Computed values

Compound; Symmetry; System; experiment; Method; Remark; Result
LaYGaAl; F-43m; neutral Al vacancy, 32-atom cell; -; r²SCAN+SOC; -; electronic density of states near the Fermi level (within about 0.4 eV) 0.517 states/eV per atom
Cl₄KTl(001) surface; I4₁/a, no. 88; film thickness 15.1 Å; -; mBEEF; -; ionization potential (IP) 8.30 eV
Hf₂Ni₂Si₃; P2₁/m, no. 11; germanium atom occupying a silicon lattice site (3-fold site), 1 of 12 replaced; -; PET-MAD-S 1.6 (machine-learned potential); -; substitutional energy 0.53 eV
PtSeSn; Pca2₁, no. 29; -; -; GGA-PBEsol; -; softest optical mode frequency at q = 0 (negative if unstable) 78.70 1/cm
HfPtS₃Se; Pm, no. 6; -; -; HSE06+D3; -; electron band mass 0.44 m₀
AuHf(001) surface; P4/nmm, no. 129; film thickness 6.3 Å; -; r²SCAN; -; work function Φ 4.27 eV
Ga₅Ti₂; P4/mbm, no. 127; neutral antisite gallium on the titanium sublattice, Ga-rich case, periodic cell with 42 atoms; -; PET-OMat-S (machine-learned potential); -; formation enthalpy 0.15 eV
Ni2Ge; P-62m; -; -; r²SCAN; -; electronic density of states near the Fermi level (within about 0.4 eV) 0.445 states/eV per atom
O₄SiSr₂(001) surface; Fddd, no. 70; film thickness 6.4 Å; -; r²SCAN; -; surface energy 0.80 J/m^2
Cu₈Rh; I4/mmm, no. 139; -; -; HSE06; -; enthalpy of formation 0.00 eV atom⁻¹
TlSe-type InTe₂Tl(101) surface; I4/mcm, no. 140; film thickness 8.1 Å; -; GGA-PBEsol; -; surface energy 0.41 J/m^2
wurtzite BeO; -; silver atom occupying a beryllium lattice site, 1 of 18 replaced; undoped BeO (wurtzite, P63mc): band gap 10.6 eV; TM; -; "calculated widest gap in the density of states around E_F 4.572 eV; calculated energy gap between occupied and unoccupied states 0.000 eV"
Cu₄RhZn₅(110) surface; P4/mmm, no. 123; film thickness 6.3 Å; -; r²SCAN+SOC; doubtful: the cells may differ in a second way, such as a distortion that only some of them made, so their differences needn't come from the stated change; work function Φ 4.74 eV
BiBrMgS₂; C2/m, no. 12; -; -; HISS; -; "calculated lowest direct band-gap energy E_dir 3.494 eV; orientationally averaged effective hole mass (harmonic average) 1.456 m₀"
MnNi₂Zn; P4/mmm, no. 123; neutral vacancy on the nickel sublattice, supercell of 32 atoms; -; r²SCAN+rVV10; -; "electronic density of states near the Fermi level (within about 0.4 eV) 0.360 states/eV per atom; electron spin polarization in an energy window around E_F -12.13 %; cell spin magnetic moment 39.17 μB; highest spin moment of any atom 3.877 μB"
Ga5AlSn; P4/mmm; neutral H interstitial, 28-atom cell; -; r²SCAN; -; electronic density of states near the Fermi level (within about 0.4 eV) 0.342 states/eV per atom
H₃ILiN; P2₁, no. 4; neutral vacancy on the hydrogen sublattice (site 2 of 3), 48-atom supercell, referenced to the pure elements; -; PET-OMat-S (machine-learned potential); doubtful: it includes the strain energy of another functional's geometry; formation enthalpy 2.55 eV
GaRu₃; P6₃/mmc, no. 194; -; -; HSE06; -; calculated energy gap 0.00 eV
HfZrN2; P-6m2; (11-20) surface, 4.7 Å film; -; optB88-vdW; -; work function Φ 3.82 eV
M-type GdO₄Ta; C2/c, no. 15; gold atom occupying a tantalum lattice site, 1 of 4 replaced; -; HISS; doubtful; calculated widest gap in the density of states around E_F 3.603 eV
La3Bi2Se; -; (10-10) film, about 12 Å thick (on the ordered crystal's own axes), with As for the outermost Bi; -; HSE06; -; electronic density of states near the Fermi level (within about 0.2 eV) 0.598 states/eV per atom
Y2IrSi2; P4/mbm; (100) surface, 12.9 Å film; -; GGA-PBEsol; -; surface energy 1.69 J/m^2
C₃Cu₂S₃; P1̄, no. 2; magnesium atom occupying a sulfur lattice site (site 1 of 3), 1 of 12 replaced; -; N12; doubtful: it includes the strain energy of another functional's geometry; substitutional energy 0.98 eV
Mg₂Pd₅Y; I4/mmm, no. 139; neutral nitrogen in an interstitial position, 32-atom supercell, referenced to the pure elements; -; rev-vdW-DF2; doubtful: it includes the strain energy of another functional's geometry; formation enthalpy 0.88 eV